Computed values

rev-vdW-DF2 predicts that fluorite cadmium fluoride (at the lattice parameters of CaF2) (remark: without LO-TO splitting) has a highest Γ-point phonon frequency of 277 cm-1. As measured, unstrained CdF2 (Fm-3m) has a highest zone-centre phonon of 315 cm⁻¹ (300 K, Raman scattering). DFT (PBEsol) predicts that ordered Ge0.5Si2.5N4 (space group I-4, tetragonal) (+4.5% isotropic strain within the (100) plane) (remark: without LO-TO splitting) has a highest Γ-point phonon frequency of 886 cm-1. PET-OMat-S (machine-learned potential) predicts that B3Al3N5P (space group P3m1, trigonal) (remark: without LO-TO splitting) has a highest Γ-point phonon frequency of 1143 cm-1. DFT (PBE) gives TiSiC2 (space group P6_3mc, hexagonal) (-1% isotropic strain within the (0001) plane) (remark: without LO-TO splitting) a highest Γ-point phonon frequency of 788 cm-1. DFT (PBEsol) predicts that C15 Laves phase BaPd2 (space group Fd-3m) (remark: without LO-TO splitting) has a highest Γ-point phonon frequency of 201 cm-1. PET-OMat-S (machine-learned potential) predicts that Ge7C (space group P3m1, trigonal) (remark: without LO-TO splitting) has a highest Γ-point phonon frequency of 575 cm-1. SevenNet-l3i5 (machine-learned potential) gives ZnPtY2 (space group P4/mmm, tetragonal) (+1% (001) biaxial strain, out-of-plane dimension fixed) (remark: without LO-TO splitting) a highest Γ-point phonon frequency of 170 cm-1. MACE-MPA-0 (machine-learned potential) gives In5GaN6 (space group Pmm2) (remark: without LO-TO splitting) a highest Γ-point phonon frequency of 600 cm-1. PET-MAD-S 1.6+D3(BJ) (machine-learned potential) gives sulphotsumoite (Bi3Te2S) (-2.4% isotropic strain within the (0001) plane) (remark: without LO-TO splitting) a highest Γ-point phonon frequency of 236 cm-1. DFT (LDA) gives a two-dimensional (2D) nanosheet of InSbSTe2 (at the lattice parameters of BiSbSTe2) (remark: without LO-TO splitting) a highest Γ-point phonon frequency of 228 cm-1. PET-OMat-S (machine-learned potential) predicts that ordered In0.5Ga0.5As0.5Sb0.5 (space group R3m, rhombohedral) (at 4 GPa) (remark: without LO-TO splitting) has a highest Γ-point phonon frequency of 252 cm-1. vdW-DF predicts that C15 Cu2Mg (remark: without LO-TO splitting) has a highest Γ-point phonon frequency of 290 cm-1. r2SCAN+rVV10 gives SnSSe (space group P-3m1) (remark: without LO-TO splitting) a highest Γ-point phonon frequency of 333 cm-1. DFT (PBE) predicts that AlInO3 (space group R3c, rhombohedral) (at the lattice parameters of InGaO3) (remark: without LO-TO splitting) has a highest Γ-point phonon frequency of 584 cm-1. SevenNet-l3i5 (machine-learned potential) predicts that InTlTeSe (space group Ima2) (remark: without LO-TO splitting) has a highest Γ-point phonon frequency of 192 cm-1. PET-OMAD-S (machine-learned potential) predicts that Al6AgAuLa2 (space group P4mm, tetragonal) (remark: without LO-TO splitting) has a highest Γ-point phonon frequency of 336 cm-1.